Calculated properties

According to HSE06@PBE, rhombohedral indium(III) fluoride (space group R-3c, rhombohedral) has a calculated largest eigenvalue gap in the neighborhood of the Fermi level of 6.056 eV and a calculated E_LUMO − E_HOMO of 6.056 eV. Experimentally, it has a band gap of 8.2 eV.
At the PBE0@PBE level, rhombohedral ordered CaHf0.5Zr0.5S3 (space group R3, rhombohedral) shows a calculated largest eigenvalue gap in the neighborhood of the Fermi level of 3.373 eV and a calculated E_LUMO − E_HOMO of 3.373 eV.
According to HSE06 hybrid DFT, tetragonal ordered PbS0.5Se0.5 (space group P4mm, tetragonal) has a calculated largest eigenvalue gap in the neighborhood of the Fermi level of 0.626 eV and a calculated E_LUMO − E_HOMO of 0.626 eV. Experiment gives PbS0.5Se0.5 (alloy, Fm-3m) a band gap of 0.33 eV (300 K).
According to HSEsol, a two-dimensional crystal of ordered Sb2S1.5Se0.5Te has a calculated largest eigenvalue gap in the neighborhood of the Fermi level of 1.059 eV and a calculated E_LUMO − E_HOMO of 1.059 eV.
According to MS2, 3C-silicon carbide (space group F-43m, cubic) has a calculated largest eigenvalue gap in the neighborhood of the Fermi level of 1.671 eV and a calculated E_LUMO − E_HOMO of 1.671 eV. In experiments on it, the band gap is 2.36 eV (3C, 298 K).
At the PBE0 level, vanadium at the Mo position in cubic dipotassium molybdate (space group Fd-3m, cubic) (25% V substitution) shows a calculated largest eigenvalue gap in the neighborhood of the Fermi level of 4.159 eV, a calculated E_LUMO − E_HOMO of 1.780 eV, a net spin magnetisation per cell of 1 Bohr magnetons and a highest spin magnetic moment among all atomic sites of 0.269 Bohr magnetons.
According to HSEsol, Ta at the Mo position in a sheet of MoSSe (site fraction 1/12) has a calculated largest eigenvalue gap in the neighborhood of the Fermi level of 1.326 eV, a calculated E_LUMO − E_HOMO of 0.375 eV, a net spin magnetisation per cell of 1 Bohr magnetons and a highest spin magnetic moment among all atomic sites of 0.108 Bohr magnetons.
At the GFN1-xTB (tight binding) level, a neutral Si vacancy in wurtzite SiGe (space group P63mc) (36-atom cell) shows a calculated largest eigenvalue gap in the neighborhood of the Fermi level of 0.397 eV and a calculated E_LUMO − E_HOMO of 0.000 eV. Measurements on Si0.5Ge0.5 (alloy, amorphous) find an optical gap of 1.45 eV (film, hydrogenated a-Si,Ge:H, about 50 at.% Ge, glow discharge, Tauc plot).
At the HSE06+D3(BJ) level, monoclinic ordered NaCl0.8Br0.2 (space group C2/m, monoclinic) shows a calculated largest eigenvalue gap in the neighborhood of the Fermi level of 5.588 eV and a calculated E_LUMO − E_HOMO of 5.588 eV.
At the WC level, substitutional B in tetragonal carbon (space group I41/amd, tetragonal) (biaxial ε∥ = -1% on (001), 6.25% B) shows a calculated largest eigenvalue gap in the neighborhood of the Fermi level of 3.459 eV and a calculated E_LUMO − E_HOMO of 0.000 eV. When undoped C (diamond, Fd-3m) is measured, the band gap is 5.4 eV (300 K).
At the HSE06@PBE level, t-zirconium dioxide shows a calculated largest eigenvalue gap in the neighborhood of the Fermi level of 6.085 eV and a calculated E_LUMO − E_HOMO of 6.085 eV. In experiments on it, the band gap is 5.8 eV (tetragonal).
According to r2SCAN meta-GGA, a neutral vacant N site in wurtzite boron nitride (48-atom simulation cell) has a calculated largest eigenvalue gap in the neighborhood of the Fermi level of 3.508 eV and a calculated E_LUMO − E_HOMO of 0.780 eV. Measurements on undoped BN (phase not stated) find a band gap of 6.4 eV (300 K, indirect).
According to r2SCAN meta-GGA, a neutral O interstitial in MgCN2 (space group R-3m) (32-atom cell) has a calculated largest eigenvalue gap in the neighborhood of the Fermi level of 3.518 eV and a calculated E_LUMO − E_HOMO of 3.518 eV.
At the HSE06@PBE level, a neutral Mg-on-Zn antisite (site 1 of 2) in triclinic ordered Mg0.625Zn0.375O (space group P-1, triclinic) (32-atom simulation cell) shows a calculated largest eigenvalue gap in the neighborhood of the Fermi level of 4.347 eV and a calculated E_LUMO − E_HOMO of 4.347 eV.
According to HSE06@PBE, monoclinic ordered HfGe0.5Si0.5O4 (space group C2, monoclinic) has a calculated largest eigenvalue gap in the neighborhood of the Fermi level of 6.615 eV and a calculated E_LUMO − E_HOMO of 6.615 eV.
At the r2SCAN meta-GGA level, N at the O position (site 1 of 2) in trigonal ScCu2InO4 (space group P-3m1, trigonal) (site fraction 1/16) shows a calculated largest eigenvalue gap in the neighborhood of the Fermi level of 0.847 eV and a calculated E_LUMO − E_HOMO of 0.000 eV.
At the r2SCAN meta-GGA level, a neutral vacant B site in monoclinic Na3BN2 (space group P21/c, monoclinic) (24-atom simulation cell) shows a calculated largest eigenvalue gap in the neighborhood of the Fermi level of 1.403 eV and a calculated E_LUMO − E_HOMO of 0.173 eV.
According to r2SCAN meta-GGA, Ge substituting for Ga in CdZnGa4O8 (space group F-43m) (1 in 8) has a calculated largest eigenvalue gap in the neighborhood of the Fermi level of 2.300 eV and a calculated E_LUMO − E_HOMO of 0.000 eV.
At the optB88-vdW level, a neutral In vacancy in CuPt-ordered InAlP2 (space group R3m) (28-atom cell) shows a calculated largest eigenvalue gap in the neighborhood of the Fermi level of 1.258 eV and a calculated E_LUMO − E_HOMO of 0.000 eV. In the lab, In0.5Al0.5P (zincblende random alloy, F-43m) shows a smallest direct gap of 2.6 eV (film, low-temperature optical absorption).
At the HSE06@PBE level, P substituting for N (site 1 of 4) in Ga3AlN4 (space group P3m1) (1 in 16) shows a calculated largest eigenvalue gap in the neighborhood of the Fermi level of 2.343 eV and a calculated E_LUMO − E_HOMO of 2.343 eV. Experimentally, Al0.25Ga0.75N (alloy) has an optical gap of 4.2 eV (film, nanostructure, 10 K, approximate absorption edge, waveguide layer in GaN quantum dot heterostructure, photoluminescence excitation).
According to DFT (PBE), C at the N position (site 2 of 2) in beta-silicon nitride (site fraction 1/16) has a calculated largest eigenvalue gap in the neighborhood of the Fermi level of 2.532 eV. Experiment gives undoped Si3N4 (amorphous) a band gap of 5.0 eV (approximate value).
According to HSE06 hybrid DFT, Sb at the S position in β-sodium disulfide ((0001)-oriented, in-plane biaxial strain of +1%, 1 of 16 sites doped) has a calculated largest eigenvalue gap in the neighborhood of the Fermi level of 1.093 eV, a calculated E_LUMO − E_HOMO of 0.000 eV, a net spin magnetisation per cell of 1 Bohr magnetons and a highest spin magnetic moment among all atomic sites of 0.304 Bohr magnetons.
According to optB88-vdW, a neutral Mo self-interstitial in orthorhombic ordered Mo0.75W0.25S2 (space group Imm2, orthorhombic) (24-atom simulation cell) (remark: doubtful: the cells may differ in a second way, such as a distortion that only some of them made, so their differences needn't come from the stated change) has a calculated largest eigenvalue gap in the neighborhood of the Fermi level of 0.276 eV and a calculated E_LUMO − E_HOMO of 0.000 eV.
At the rVV10 level, rhombohedral AlB6N7 (space group R3, rhombohedral) shows a calculated largest eigenvalue gap in the neighborhood of the Fermi level of 3.905 eV and a calculated E_LUMO − E_HOMO of 3.905 eV.
At the MS2 level, a neutral Si-on-Sn antisite in monoclinic ordered Sn0.5Si0.5SSe (space group C2, monoclinic) (biaxial ε∥ = +3% on (001) ≡ {110}_tet, 30 atoms/cell) shows a calculated largest eigenvalue gap in the neighborhood of the Fermi level of 2.272 eV and a calculated E_LUMO − E_HOMO of 2.272 eV.
At the r2SCAN meta-GGA level, rhombohedral ordered Mg0.8Cd0.2S (space group R3m, rhombohedral) shows a calculated largest eigenvalue gap in the neighborhood of the Fermi level of 2.846 eV and a calculated E_LUMO − E_HOMO of 2.846 eV.
According to rVV10, Mo4S3Se5 (space group P3m1) has a calculated largest eigenvalue gap in the neighborhood of the Fermi level of 0.573 eV and a calculated E_LUMO − E_HOMO of 0.573 eV.
At the r2SCAN meta-GGA level, N substituting for O in BaWO4 (space group C2/c) (1 in 16) shows a calculated largest eigenvalue gap in the neighborhood of the Fermi level of 2.942 eV and a calculated E_LUMO − E_HOMO of 1.117 eV.
At the PBE0@PBE level, N at the O position (4-fold site) in orthorhombic ordered Sn0.5Si0.5O2 (space group Cmmm, orthorhombic) (6.25% N substitution) shows a calculated largest eigenvalue gap in the neighborhood of the Fermi level of 4.027 eV, a calculated E_LUMO − E_HOMO of 4.027 eV, a net spin magnetisation per cell of 1 Bohr magnetons and a highest spin magnetic moment among all atomic sites of 0.310 Bohr magnetons.
At the r2SCAN meta-GGA level, As at the Sb position (next to 1 Al and 3 Ga) in rhombohedral ordered Ga0.5Al0.5Sb (space group R3m, rhombohedral) (site fraction 1/32) shows a calculated largest eigenvalue gap in the neighborhood of the Fermi level of 0.445 eV and a calculated E_LUMO − E_HOMO of 0.445 eV.
According to TPSS, Hf2N2S (space group P63/mmc) has a calculated largest eigenvalue gap in the neighborhood of the Fermi level of 0.931 eV and a calculated E_LUMO − E_HOMO of 0.931 eV.
At the optB88-vdW level, rhombohedral ordered PbS0.75Se0.25 (space group R-3m, rhombohedral) shows a calculated largest eigenvalue gap in the neighborhood of the Fermi level of 0.559 eV and a calculated E_LUMO − E_HOMO of 0.559 eV.